DFT (r2SCAN) predicts that a neutral zirconium vacancy in a sheet of zirconium sulfide (ZrS₂) (-0.75% in-plane biaxial strain, 36-atom supercell) (remark: doubtful: the moment doesn't fit the electron count, so bands are partly filled on this k-mesh) has a calculated largest gap near E_F of 0.947 eV and a calculated E_LUMO − E_HOMO of 0.000 eV.

hybrid DFT (HSE06) predicts that YScInN3 in P3m1 has a calculated largest gap near E_F of 2.231 eV and a calculated E_LUMO − E_HOMO of 2.231 eV.

DFT (r2SCAN) predicts that trigonal BaSb₂O₆ in P-31m has a calculated largest gap near E_F of 3.646 eV and a calculated E_LUMO − E_HOMO of 3.646 eV.

HSE06@PBE gives a germanium atom occupying a silicon lattice site in rutile-type SiO₂ (sublattice concentration 1/8) a calculated largest gap near E_F of 6.833 eV and a calculated E_LUMO − E_HOMO of 6.833 eV. In experiments on undoped SiO2 (P42/mnm), the optical gap is 8.75 eV (single crystal, 290 K, optical absorption threshold).